Simulation summary

tetragonal LaPtAuGa$_{2}$ (space group #129) by HSE06 (remark: doubtful: it includes the strain energy of another functional's geometry) -> E$_{f}$ -0.96 eV per atom
In6Al2P3As5 (space group R3m) by PET-OMat-S (machine-learned potential) -> elastic constant C$_{44}$ 26.57 GPa, ν$_{H}$ 0.274, empirical-model Hv 4.491 GPa, aggregate compressional wave velocity V$_{P}$ 4.516 km s⁻¹, speed of sound (shear waves, polycrystal) 2.521 km s⁻¹, Debye characteristic temperature from elastic data 279.1 K
hexagonal ZrSe$_{2}$ (space group #186) by r2SCAN+D3(BJ) -> cell volume per atom 25.9 Å³ per atom
orthorhombic In$_{4}$AlAs$_{2}$Sb$_{3}$ (space group #44) by PBEsol (remark: without LO-TO splitting) -> ω$_{max}$(Γ) 311 cm^-1
monoclinic HfMoSn$_{2}$Se$_{8}$ (space group #12), (010) in-plane biaxial strain of -2.25% by mBEEF -> total magnetic moment per atom 0.17 μB per atom
wolframite-type GaTaO$_{4}$, (010)-plane biaxial strain: +2%, cell clamped out of plane by r2SCAN -> computed electronic band gap 3.85 eV [lab value: unstrained GaTaO4 (P2/c): band gap = 4.61 eV (powder, diffuse reflectance)]
tetragonal YFeIrSi$_{2}$ (space group #119), (001)-plane biaxial strain: +2%, cell clamped out of plane by optB88-vdW -> computed electronic band gap 0.00 eV
perovskite KTaO$_{3}$ by PET-OMat-S (machine-learned potential) -> cell volume per atom 13.1 Å³ per atom [lab value: volume = 12.69 Å³/atom (298 K, diffraction)]
Ti2NiZn5 (space group I4/mmm), +0.5% biaxial strain in the (110) plane by PBEsol -> computed electronic band gap 0.00 eV
rhombohedral ScNiCr$_{2}$O$_{6}$ (space group #146) by r2SCAN -> cell volume per atom 10.0 Å³ per atom
orthorhombic AgNCO (space group #63) by evGW0@r2SCAN (remark: doubtful: the step to a band edge, which was taken from another method's bands, may not hold here) -> computed minimum direct band gap 3.972 eV
tetragonal FePd$_{4}$ (space group #87), uud spin arrangement by LDA -> total magnetic moment per atom 0.28 μB per atom
hexagonal BiBr$_{2}$I (space group #194) by PBEsol (remark: doubtful) -> density of states within about 0.2 eV of the Fermi energy 0.616 states/eV per atom
tetragonal AgPtCuAl$_{5}$ (space group #99), lattice fixed to that of CoPtCuAl$_{5}$ by OFR2 -> density of states within about 0.2 eV of the Fermi energy 0.328 states/eV per atom
K2CuAuI6 (space group I4/mmm) by PBEsol -> cell volume per atom 36.8 Å³ per atom
C4H16Cl4FeN2 (space group P21/c), at 1 GPa by LDA -> total magnetic moment per atom 0.15 μB per atom
trigonal SnTi$_{3}$Se$_{6}$Te$_{2}$ (space group #156), at 4.5 GPa by r2SCAN+rVV10 -> cell volume per atom 22.3 Å³ per atom
ZrMo2S8 (space group P-3m1) by rev-vdW-DF2 (remark: doubtful: the cell is unstable against strain in DFT) -> elastic constant C$_{11}$ 31.30 GPa, elastic constant C$_{12}$ 85.03 GPa, elastic constant C$_{13}$ 16.50 GPa, elastic constant C$_{33}$ 21.31 GPa, elastic constant C$_{44}$ -19.26 GPa
tetragonal Ba$_{2}$Sc$_{2}$O$_{5}$ (space group #123) by PBEsol -> E$_{f}$ -3.24 eV per atom
tetragonal BaSrFe$_{2}$O$_{6}$ (space group #123), sheared by +6.75% between the [001] and [100] axes by r2SCAN -> ⟨d$_{NN}$⟩ 2.074 angstrom, shortest Ba–X distance (X in the first shell) 2.710 angstrom, largest Ba–ligand distance in the first coordination shell 2.881 angstrom
high cristobalite (SiO$_{2}$) by Tersoff (force field) -> cell volume per atom 18.2 Å³ per atom [lab value: volume = 15.04 Å³/atom (diffraction)]
monoclinic GaB$_{5}$N$_{3}$P$_{3}$ (space group #8) by HSE06 (remark: doubtful: it includes the strain energy of another functional's geometry) -> E$_{f}$ -0.21 eV per atom
monoclinic Cu$_{2}$CdGeS$_{2}$Se$_{2}$ (space group #5) by LDA (remark: doubtful: it includes the strain energy of another functional's geometry) -> E$_{f}$ -0.38 eV per atom
tetragonal HgZn$_{4}$S$_{3}$Se$_{2}$ (space group #119) by PBEsol -> Debye characteristic temperature from elastic data 266.9 K
tetragonal VRu$_{4}$Ge$_{3}$ (space group #139) by LDA (remark: doubtful) -> spin polarisation in the vicinity of the Fermi level 71.09 %
rhombohedral In$_{3}$Al$_{2}$P$_{2}$Sb$_{3}$ (space group #160), +1.2% strain applied along the [1$\bar{1}$00] axis by PET-OMat-S (machine-learned potential) -> energy relative to the unstrained structure 0.911 meV atom⁻¹, applied uniaxial stress (σ > 0 for tension) 0.798 GPa
monoclinic CS$_{2}$ (space group #15) by r2SCAN+D3(BJ) (remark: doubtful) -> ν$_{H}$ 0.270
orthorhombic Zr$_{3}$Pt$_{4}$Ge$_{4}$ (space group #71) by PET-OMat-S (machine-learned potential) -> shear modulus (VRH average) 58.66 GPa, polycrystalline Young's modulus (Hill) 157.0 GPa, ν$_{H}$ 0.338, aggregate compressional wave velocity V$_{P}$ 4.553 km s⁻¹, speed of sound (shear waves, polycrystal) 2.251 km s⁻¹, Debye characteristic temperature from elastic data 289.6 K
monoclinic HfAu$_{4}$Zn (space group #12) by HISS -> computed electronic band gap 0.00 eV
rhombohedral CaNiAl$_{4}$Ge$_{2}$ (space group #166) by PET-OMat-S (machine-learned potential) -> B$_{0}$ 67 GPa
Ba2FePbS6 (space group P4/mmm) by PBEsol -> E$_{f}$ -0.82 eV per atom
Cs2InCrCl6 (space group Fm-3m) by r2SCAN (remark: not the ground state) -> cell volume per atom 30.3 Å³ per atom